Computed values

Q: What does MACE-MPA-0 (machine-learned potential) give for nisbite (NiSb2)?
A: The volume is 21.6 Å³/atom.
Experimentally, it has a volume of 20.95 Å³/atom (diffraction).

Q: What does PET-OMat-S (machine-learned potential) give for ZnMnSe2 in R3m, no. 160?
A: The volume is 24.7 Å³/atom.

Q: What does RPBE give for ordered Sc0.5In0.5N in R-3m, no. 166?
A: The volume is 12.6 Å³/atom.

Task: estimate the r²SCAN+D3(BJ) result for In2Ga2Se3Te in P3m1.
Answer: volume 28.4 Å³/atom

Task: estimate the PET-OMat-S+D3(BJ) (machine-learned potential) result for YAl5N6 in P3m1, no. 156 ((11-20) plane strained biaxially by +4.5%).
Answer: volume 12.3 Å³/atom

Task: estimate the PET-OMAD-S+D3(BJ) (machine-learned potential) result for Cd3SSeTe in Cm, no. 8 (ordering with Cm symmetry, 57% of pairs unlike).
Answer: volume 27.9 Å³/atom

Task: estimate the GFN1-xTB (tight binding) result for Ag2I3 in R-3c, no. 167 (under 8 GPa).
Answer: volume 27.0 Å³/atom

Task: estimate the Stillinger-Weber (force field) result for Cd2ZnS2Se in P3m1, no. 156 (uniaxially strained by +1.2% along [11-20]).
Answer: volume 24.3 Å³/atom